formula  space group  case  theory  remark  result  lab value
Mg2V2IBr7  Cm  -  HSE06+D3(BJ)  not the ground state  largest atomic spin magnetic moment 2.707 μB  -
SrTiF5  C2/c  at p = 1.5 GPa  DFT-PBEsol  -  largest atomic spin magnetic moment 0.732 μB  -
RuAgBi2O6  R3  -  DFT-HSE06  -  largest atomic spin magnetic moment 1.714 μB  -
V3FeO6  R3  -  HSE03  -  largest atomic spin magnetic moment 4.139 μB; energy of mixing ΔE_mix (reference states: Fe2O3 and V2O3, both in space group R-3c) -85.64 meV per atom  -
ordered FeAl0.5Ga1.5  C2  -  r2SCAN+rVV10  -  largest atomic spin magnetic moment 2.008 μB  -
TiV3O6  R3  -  DFT-HSE06  -  largest atomic spin magnetic moment 2.115 μB; energy of mixing ΔE_mix (reference states: V2O3 and Ti2O3, both in space group R-3c) -27.18 meV per atom  -
manganese sulfide  Cmc2_1  -  PBEsol+SOC  -  largest atomic spin magnetic moment 3.870 μB; largest orbital moment magnitude on any atom 0.005 μB  MnS (α, Fm-3m): ordered moment = 5 μB (for Mn, low temperature, neutron diffraction)
Cu2MnSiSe4  I-42m  biaxial ε_∥ = -0.8%, (001) plane  DFT-PBEsol  -  largest atomic spin magnetic moment 4.149 μB; strain-induced change in total energy 0.682 meV per atom; average in-plane stress (σ_xx + σ_yy)/2 (tensile > 0) -0.654 GPa  -
CuAu3F8  C2/m  -  r2SCAN+rVV10  -  largest atomic spin magnetic moment 0.687 μB; energy of mixing ΔE_mix (reference states: AuF2 and CuF2, both in space group Cmce) -10.92 meV per atom  -
CuC4N2H4Cl2  C2/m  -  PBEsol+SOC  -  largest atomic spin magnetic moment 0.511 μB; largest orbital moment magnitude on any atom 0.019 μB  -
CaReBr5Cl  P1  -  r2SCANh  not the ground state  largest atomic spin magnetic moment 2.129 μB  -
CoFBr  P21/m  -  DFT-HSE06  -  largest atomic spin magnetic moment 2.722 μB  -
VInSbF6  P3  biaxial ε_∥ = +2%, (0001) plane  DFT (LDA)  -  largest atomic spin magnetic moment 2.297 μB  -
gadolinium oxyfluoride  P4/nmm  -  PBEsol+SOC  -  largest atomic spin magnetic moment 6.748 μB; largest orbital moment magnitude on any atom 0.013 μB  -
InNiF6  R-3  under uniaxial strain of +3% in the [0001] direction, other dimensions fixed  r2SCAN+rVV10  -  largest atomic spin magnetic moment 2.250 μB  -
CaReF6  R-3m  on the lattice of SrReF6  LDA+SOC  -  largest atomic spin magnetic moment 2.272 μB; largest orbital moment magnitude on any atom 0.204 μB  -
MnPtO3  R-3  -  DFT-PBEsol  -  largest atomic spin magnetic moment 4.174 μB  -
Cu2SiO4  I-42d  -  optB88-vdW+U  -  largest atomic spin magnetic moment 0.775 μB  -
Cd3Mn2SeTe4  I-4m2  on the lattice of Cd3Zn2SeTe4  DFT-PBEsol  -  largest atomic spin magnetic moment 4.315 μB  -
NaDyS2  R-3m  biaxial ε_∥ = -2%, (11-20) plane  MS1  -  largest atomic spin magnetic moment 4.760 μB  -
FeAuF6  R-3  -  BLYP  -  largest atomic spin magnetic moment 3.763 μB  -
LiFeO2  C2/m  -  LAK  -  largest atomic spin magnetic moment 4.136 μB  LiFeO2 (tetragonal, I41/amd): ordered moment = 4.5 μB (for Fe, 77 K)
Na2RuCl6  R-3  -  rVV10+SOC  -  largest atomic spin magnetic moment 1.405 μB; largest orbital moment magnitude on any atom 0.217 μB  -
TaV2MoO6  R3  at p = 2.5 GPa  DFT-HSE06  doubtful  largest atomic spin magnetic moment 2.501 μB  -
ScSbNi2O6  R3  -  r2SCANh  not the ground state  largest atomic spin magnetic moment 1.713 μB  ordered moment = 1.72 μB (for Ni, 4 K, neutron powder diffraction)
LiMnCl6  C2/m  lattice parameters set to LiTcCl6 values  r2SCAN+rVV10  -  largest atomic spin magnetic moment 2.946 μB  -
Cd2MnCl6  P-31m  -  optB86b-vdW  -  largest atomic spin magnetic moment 4.434 μB  -
CaMnBr4Cl2  C2  -  DFT-HSE06  -  largest atomic spin magnetic moment 3.492 μB  -
Mn3HgS2Se2  R3m  -  DFT-HSE06  not the ground state  largest atomic spin magnetic moment 4.604 μB  -
TiV2MoO6  R3  biaxial ε_∥ = -1.2%, (11-20) plane  DFT-r2SCAN  doubtful: the cells may be in different spin or electronic states, so their differences needn't come from the stated change  largest atomic spin magnetic moment 1.850 μB; strain-induced change in total energy 3.170 meV per atom  -
Na2MnSnBr6  R3  -  HISS  -  largest atomic spin magnetic moment 4.699 μB  -
gadolinium niobate  I4_1/amd  -  DFT-r2SCAN  -  largest atomic spin magnetic moment 6.932 μB  -